Simulation summary

Compound  Space group  Case  Functional  Remark  Result  measured
Sr3Al2O6  #139  +2.4% biaxial strain in the (100) plane  LAK  -  electron effective mass 0.60 m_0  -
Hf2Zr2CN3  #156  -  DFT-LDA  -  theoretical bandgap 0.00 eV  -
ScAgLi2  #225  -  SevenNet-l3i5 (machine-learned potential)  -  ΔHf -0.04 eV atom⁻¹  -
Y2MnPd4As3  #115  -  SevenNet-l3i5 (machine-learned potential)  -  Voigt–Reuss–Hill shear modulus 18.23 GPa; Hill-averaged Young's modulus 51.57 GPa; elastic modulus C11 126.5 GPa; elastic modulus C12 76.43 GPa; elastic modulus C13 86.44 GPa; elastic modulus C33 163.8 GPa  -
SrLaF5  P4/mmm  -  WC  -  theoretical Eg (direct) 5.559 eV  -
Cd6STeSe4  C2/m  -  optPBE-vdW  -  density of states within about 0.4 eV of the Fermi energy 0.354 states/eV per atom  -
In3GaPAs3  #156  +0.75% biaxial strain in the (0001) plane  r²SCAN  -  volume 26.7 Å³ per atom  -
LiNbRuSi  #216  -  r2SCANh  -  theoretical bandgap 0.91 eV  -
C6H4F4Br2P2  #2  at 3 GPa  MS1  -  theoretical Eg (direct) 3.124 eV  -
CsLiOsO4  #82  -  BLYP  -  B0 15 GPa  -
Fe2MnB2  #127  -  DFT-LDA  -  net magnetic moment μ 0.74 μB/atom  -
Cs3AuGe4  Pmmn  -1.5% uniaxial strain along [010], other dimensions held  HSE06@PBE  -  theoretical Eg (direct) 1.416 eV  -
cubic BaFeO3  -  +2.4% uniaxial strain along [111], other dimensions held  DFT-LDA  -  theoretical bandgap 0.00 eV  -
Hf2FeIn  #123  -  SG4  -  volume 18.1 Å³ per atom  -
SrCuTeO6  #163  +2.4% biaxial strain in the (0001) plane  MGGAC  -  density of states within about 0.4 eV of the Fermi energy 0.494 states/eV per atom  -
Fe9Al2Ga  #164  -  GGA-PBEsol  -  ΔHf -0.16 eV atom⁻¹  -
Mg2Cd2S3Se  R3m  -  PET-OMat-S (machine-learned potential)  -  ΔHf -1.00 eV atom⁻¹  -
Mn6WFe  #38  -  GGA-PBEsol  doubtful  ρ_calc 10.42 g/cm3; average distance from each atom to its closest neighbor 2.407 Å; cell parameter a 3.892 Å; lattice parameter b 5.952 Å; unit-cell parameter c 7.832 Å; average distance from the Mn site to the atoms in its nearest-neighbour shell 2.529 Å  -
Pt3PdFe4  #99  -  r²SCAN  -  density of states within about 0.2 eV of the Fermi energy 0.632 states/eV per atom; spin polarization around the Fermi energy -57.33 %; largest local spin magnetic moment μ_spin 3.321 μ_B; μ_orb of the most magnetic element 0.056 μ_B  -
In4Se3  #166  -  PET-OMAD-S (machine-learned potential)  -  Voigt–Reuss–Hill shear modulus 17.16 GPa; Hill-averaged Young's modulus 46.16 GPa; elastic modulus C11 70.70 GPa; elastic modulus C12 34.64 GPa; elastic modulus C13 42.40 GPa; elastic modulus C33 65.80 GPa  In4Se3 (Pnnm): Young's modulus 47 GPa (ultrasonic pulse-echo)
KZrS2  R-3m  -  HSE  doubtful: it includes the strain energy of another functional's geometry  ΔHf -1.64 eV atom⁻¹  -
Ti3SiGe  #63  -  DFT-LDA  -  ΔHf -0.48 eV atom⁻¹  -
Au2CdGeSe3Te  #8  -  r²SCAN  -  density of states within about 0.2 eV of the Fermi energy 0.041 states/eV per atom  -
SnPt2S2Se4  P3m1  -2.4% uniaxial strain along [1-100]  r2SCAN+D3(BJ)  doubtful: the average over energy may be far from the value at the Fermi level itself, and can even change the other way  density of states within about 0.2 eV of the Fermi energy 0.084 states/eV per atom  -
B2CS  #122  -  mBEEF  -  ΔHf -0.23 eV atom⁻¹  -
TiFeCoIn  F-43m  on the lattice of TiFeCoAl  MACE-MPA-0 (machine-learned potential)  -  B0 269 GPa  -
Ag2CdGeS4  #121  -  r²SCAN  -  B0 62 GPa  -
Cd2Zn5S5Se2  R3m  -  Stillinger-Weber (force field)  -  B0 78 GPa  -
CaH2Te2  #164  -  AFQMC  -  atomization energy per atom 2.820 eV atom⁻¹  -
BaNiS3  #194  on the lattice of BaPdS3  GGA-PBEsol  -  theoretical bandgap 0.00 eV  -
Cs2RbSbF6  Fm-3m  -  DFT-LDA  -  theoretical Eg (direct) 3.932 eV  -
Nb4W2CoAl  R-3m  -  MACE-MPA-0 (machine-learned potential)  -  volume 16.2 Å³ per atom  -